Computed values

DFT-PBEsol gives CaRu2SnO6 (R32) a magnetization M of 0.2 μB/atom.

DFT-PBE predicts that LiNbO3 (C2/m) (-1.5% biaxial strain in the (010) plane) has a directionally averaged hole effective mass (harmonic mean) of 1.520 m_e, an E(ε) − E(0) of 2.244 meV per atom and a ⟨σ∥⟩ (tension positive) of -1.785 GPa.

r²SCAN+SOC predicts that TaNbP2 (Pmma) has a calculated band gap Eg of 0.0 eV.

DFT-PBEsol gives Pt2In3Al (Cmmm) (-3% biaxial strain in the (001) plane) an electronic DOS in a window of about ±0.4 eV centered on the Fermi energy of 0.369 states/eV per atom and a ⟨σ∥⟩ (tension positive) of -5.307 GPa.

Measurements on unstrained FeCr2Se4 (monoclinic, NiAs-related, C2/m) find a density of 5.71 g/cm³ (X-ray). DFT (LDA) gives FeCr2Se4 (C2/m) (-1.5% biaxial strain in the (010) plane) a cell parameter a of 11.93 Å, a lattice parameter b of 3.286 Å, a unit-cell edge length c of 5.820 Å, a calculated density of 7.684 g cm⁻³, an average nearest-neighbour interatomic distance of 2.327 Å and a minimum first-shell distance around Se of 2.310 Å.

EAM (force field) predicts that TiCo2Al (P4/mmm) (remark: doubtful: it relaxed to a cell whose proportions differ from the given one's by over 8%) has an atomic volume of 14 Å3/atom.

revPBE+D3(BJ) predicts that Ba2Ag2CS (P-6m2) (remark: without LO-TO splitting) has a maximum zone-center phonon frequency (no LO-TO splitting) of 244 cm⁻¹.

DFT (LDA) predicts that SnMoS4 (P-6m2) (+1% biaxial strain in the (0001) plane) has an atomic volume of 19 Å3/atom.

DFT-PBEsol gives Li2I3 (R-3c) (on the lattice of Ag2I3) an electronic DOS in a window of about ±0.2 eV centered on the Fermi energy of 1.139 states/eV per atom.

vdW-DF-cx gives BaCaHf2O6 (Fm-3m) (on the lattice of BaCaTi2O6) a calculated lowest direct band-gap energy E_dir of 3.783 eV.

MACE-MPA-0 (machine-learned potential) gives T′-Pr2CuO4 (I4/mmm) (-0.5% biaxial strain in the (001) plane) an E(ε) − E(0) of 0.710 meV per atom and a ⟨σ∥⟩ (tension positive) of -1.601 GPa.

DFT-PBEsol gives CdZnTe2 (P3m1) (-0.8% uniaxial strain along [1-100]) an atomic volume of 31 Å3/atom.

In experiments on NiFe (P4/mmm), the volume is 11.49 Å³/atom (diffraction). DFT (LDA) gives NiFe (Pm-3m) an atomic volume of 11 Å3/atom.

vdW-DF-cx gives Si4GeC3 (P-43m) (remark: doubtful: it includes the strain energy of another functional's geometry) a ΔHf of 0.2 eV atom⁻¹.

HSEsol predicts that Al3GaBi4 (P-43m) (-1% biaxial strain in the (001) plane) has a calculated band gap Eg of 0.0 eV.

PET-OMat-S (machine-learned potential) predicts that SnSiGeO6 (P1) (-4.5% biaxial strain in the (001) plane, other dimensions held) has an E(ε) − E(0) of 13.49 meV per atom and a ⟨σ∥⟩ (tension positive) of -3.452 GPa.

HSE06@PBE gives a 2D form of Sb2SeTe2 (remark: doubtful) an E_vac − E_CBM of 4.6 eV.

DFT-PBE predicts that VTi3O8 (C222) (on the lattice of NbTi3O8) has a magnetization M of 0.1 μB/atom.

MS2 gives Cu2NiO3 (P4_2/mmc) (-1.2% uniaxial strain along [110]) an electronic DOS in a window of about ±0.4 eV centered on the Fermi energy of 0.618 states/eV per atom.

DFT (r2SCAN) gives a sheet of ScCl3 an effective mass of electrons of 4.52 m_e.

DFT-PBEsol gives MgInAlO4 (R3m) a static dielectric constant κ of 9.

DFT-PBE gives Hg2PbP2 (P-4m2) an electronic DOS in a window of about ±0.2 eV centered on the Fermi energy of 0.470 states/eV per atom.

PET-OMat-S (machine-learned potential) gives Mn2CO (R-3m) a lowest zone-centre optic mode frequency (negative when imaginary) of 168.3 cm⁻¹.

LDA+U gives rhodochrosite (MnCO3) (-1% biaxial strain in the (10-10) plane) an effective mass of electrons of 1.23 m_e.